Computed values

Formula  Symmetry  System  Theory  Remark  Result  experimental value
Ba4CoTaO8  Cmmm  -  HSE06 hybrid DFT  doubtful  calculated widest gap near the Fermi level 2.816 eV  -
Ga2InTeSe2  No. 156  substitutional Bi impurity at the Te site (site 2 of 2), on 1 of 8 sublattice sites  HSE06+D3(BJ)  doubtful: a missing or small moment may come from starting with too little spin, or none  calculated widest gap near the Fermi level 0.471 eV; calculated gap between filled and empty levels 0.000 eV; net spin moment of the cell 0.000 μB; largest spin moment on one atom 0.000 μB  -
Cs2KInBr4  P2/m  -  HSE03  -  calculated widest gap near the Fermi level 3.453 eV; calculated gap between filled and empty levels 3.453 eV  -
WAg2Se4  -  substitutional Ta impurity at the W site in a sheet, on 1 of 4 sublattice sites  BEEF-vdW  -  calculated widest gap near the Fermi level 1.075 eV; calculated gap between filled and empty levels 0.000 eV  -
TiYSi2O7  No. 5  neutral O-site vacancy (site 2 of 4), 33-atom host supercell  HSE06 hybrid DFT  doubtful  calculated widest gap near the Fermi level 2.946 eV  -
MnK2Se2  No. 72  substitutional Cu impurity at the Mn site, on 1 of 6 sublattice sites  r2SCAN meta-GGA  not the ground state  calculated widest gap near the Fermi level 1.761 eV; calculated gap between filled and empty levels 0.000 eV  -
Hg2CdSSe2  No. 8  -  HISS  -  calculated widest gap near the Fermi level 1.002 eV; calculated gap between filled and empty levels 1.002 eV  -
HgLiCsTe2  No. 119  -  PBE0  -  calculated widest gap near the Fermi level 2.080 eV; calculated gap between filled and empty levels 2.080 eV  -
Zn7CdSe2Te6  No. 25  neutral Zn-site vacancy (site 4 of 5), 32-atom host supercell  HSE06 hybrid DFT  -  calculated widest gap near the Fermi level 1.922 eV; calculated gap between filled and empty levels 0.000 eV  -
Sn2NaKCl6  No. 146  neutral Cl-site vacancy (site 2 of 2), 40-atom host supercell  HSE06 hybrid DFT  -  calculated widest gap near the Fermi level 2.092 eV; calculated gap between filled and empty levels 0.000 eV  -
Al4Ga3N7  No. 12  neutral Al-site vacancy (site 2 of 2), 42-atom host supercell  DFT (PBEsol)  -  calculated widest gap near the Fermi level 2.189 eV; calculated gap between filled and empty levels 0.000 eV  -
Ga5In3Se5S3  No. 156  neutral Se-site vacancy (site 1 of 5), 64-atom host supercell  HSE06+D3(BJ)  -  calculated widest gap near the Fermi level 0.530 eV; calculated gap between filled and empty levels 0.530 eV  -
Pb6S5Te  P-3m1  neutral Pb vacancy (site 2 of 3), 36-atom cell  ωB97X  doubtful: a hybrid seldom loses a moment, so this one has probably kept a false state from its start  calculated widest gap near the Fermi level 2.178 eV; calculated gap between filled and empty levels 2.178 eV; net spin moment of the cell 0.000 μB; largest spin moment on one atom 0.000 μB  -
calcium metagermanate wollastonite  No. 2  substitutional Sc impurity at the Ca site (site 3 of 3), on 1 of 6 sublattice sites  GAM  -  calculated widest gap near the Fermi level 3.433 eV; calculated gap between filled and empty levels 0.000 eV  -
GeCu2O4  No. 15  -  HSE06 hybrid DFT  -  calculated widest gap near the Fermi level 3.194 eV; calculated gap between filled and empty levels 3.194 eV; largest spin moment on one atom 0.740 μB  GeCu2O4 (I41/amd): ordered moment 0.89 μB (for Cu, roughly, at 2 K, by neutron diffraction, on a powder)
GeSe2 (germanium(IV) selenide)  No. 122  substitutional Sn impurity at the Se site, on 1 of 32 sublattice sites  DFT (PBEsol)  -  calculated widest gap near the Fermi level 1.015 eV; calculated gap between filled and empty levels 1.015 eV  undoped GeSe2 (P21/c): band gap 2.74 eV (at an unstated temperature)
Al3In3As2Sb4  No. 8  neutral Al-site vacancy (next to 2 As and 2 Sb), 36-atom host supercell  HSE06 hybrid DFT  -  calculated widest gap near the Fermi level 0.710 eV; calculated gap between filled and empty levels 0.000 eV  -
ScCsS2  No. 160  neutral S-site vacancy (site 2 of 2), 28-atom host supercell  PBE0  doubtful: the moment doesn't fit the electron count, so bands are partly filled on this k-mesh  calculated widest gap near the Fermi level 2.231 eV; calculated gap between filled and empty levels 0.000 eV; net spin moment of the cell 1.25 μB; largest spin moment on one atom 0.100 μB  -
Tl3AgTe2  No. 14  -  MGGAC  -  calculated widest gap near the Fermi level 1.049 eV; calculated gap between filled and empty levels 1.049 eV  -
Y4CaSrS8  No. 160  neutral S-site vacancy (next to 1 Ca, 1 Sr and 2 Y), 28-atom host supercell  DD-PBE0  -  calculated widest gap near the Fermi level 2.388 eV; calculated gap between filled and empty levels 1.308 eV  -
RaCuB2O5  C2  -  HSE06 hybrid DFT  doubtful  calculated widest gap near the Fermi level 3.859 eV  -
In4Al3P2As5  Cm  Sn substituting for As (site 1 of 5), 1 in 15  r2SCAN meta-GGA  -  calculated widest gap near the Fermi level 0.759 eV; calculated gap between filled and empty levels 0.000 eV  -
ScAlO3 perovskite  Pnma  Mn substituting for Sc, 1 in 8  GW (G0W0 from r2SCAN)  doubtful  calculated widest gap near the Fermi level 3.038 eV  -
ferroelectric lithium metaniobate  No. 161  -  GW (G0W0 from HSE06)  -  calculated widest gap near the Fermi level 5.704 eV; calculated gap between filled and empty levels 5.704 eV  optical gap 3.9 eV (single crystal, 298 K, approximate, absorption edge near 320 nm, undoped, unreduced)